Simulation summary

WC gives NiSi (nickel monosilicide) in Pmmn (uniaxially strained by -4.5% along [001]) a cell volume per atom of 11 Å^3/atom. Experimentally, unstrained NiSi (Pnma) has a volume of 12.15 Å³/atom (diffraction).

MACE-MPA-0 (machine-learned potential) gives Pb5C4Ge in R3m (at 0.5 GPa) a cell volume per atom of 21 Å^3/atom.